DFT results

IrTi (P4/mmm), ε_[001] = -0.8%, uniaxial; vdW-DF-cx; calculated band gap: 0.00 eV; vs lab value: unstrained IrTi (phase not stated): band gap = 0 eV (a metal, no gap)
AuF2Li (R-3m); GGA-PBEsol; elastic constant C13: 38.13 GPa; elastic constant C33: 225.9 GPa; elastic constant C44: 8.24 GPa; Poisson's ratio (Hill average): 0.351
AlB4Sb3As2 (R3m), +2.25% uniaxial strain along [11-20]; MS-B86bl (remark: doubtful: the cells may differ in a second way, such as a distortion that only some of them made, so their differences needn't come from the stated change); density of states within about 0.2 eV of the Fermi level: 0.231 states/eV per atom
O3Ru (R-3c); GGA-PBEsol; density of states within about 0.4 eV of the Fermi level: 0.715 states/eV per atom
ZnB2C8N8 (P-3m1); rev-vdW-DF2; elastic constant C33: 29.90 GPa; elastic constant C44: 5.82 GPa; Poisson's ratio (Hill average): 0.334
In2NSb (R3m); GGA-PBEsol; volume: 23.5 Å³ per atom
TaV4W4 (I4/mmm); GGA-PBEsol; density of states within about 0.2 eV of the Fermi level: 0.971 states/eV per atom; shear modulus (Hill average): 66.34 GPa; Young's modulus (Hill average): 182.9 GPa; elastic constant C11: 376.8 GPa; elastic constant C12: 186.6 GPa; elastic constant C13: 189.8 GPa
Cd3HgS2Te2 (Pm); MACE-MPA-0 (machine-learned potential) (remark: without LO-TO splitting); highest zone-center phonon: 229 cm⁻¹
InPd3Zn2 (P4/mmm), ε_[100] = -3.6%, uniaxial; PET-MAD-S 1.6 (machine-learned potential); volume: 15.0 Å³ per atom
Ca2Ta2O7 (Fd-3m), -0.5% uniaxial strain along [110]; MVS; electron effective mass: 0.72 electron masses
C13H10N4O5 (C2); SevenNet-l3i5+D3(BJ) (machine-learned potential); volume: 9.6 Å³ per atom; vs lab value: volume = 9.89 Å³/atom (120 K, diffraction)
Sn3VN (C2/m); r²SCAN (remark: doubtful: the cells may differ in a second way, such as a distortion that only some of them made, so their differences needn't come from the stated change); density of states within about 0.2 eV of the Fermi level: 0.516 states/eV per atom
ordered AlTe0.5Se0.5 (P-6m2); r²SCAN+D3(BJ); formation energy: -0.59 eV per atom
BaO5Ti2 (Pnma), +0.75% (100) biaxial strain; HSE; calculated band gap: 4.44 eV; vs lab value: BaO5Ti2 (C2): optical gap = 3.4 eV (roughly, at an unstated temperature, from the optical absorption edge, on a single crystal)
Cl6TlW (F-43m); GGA-PBEsol; bulk modulus: 13 GPa
Ni5Si (P-62m), +0.75% uniaxial strain along [11-20]; r²SCAN; mean transverse strain: -0.252 %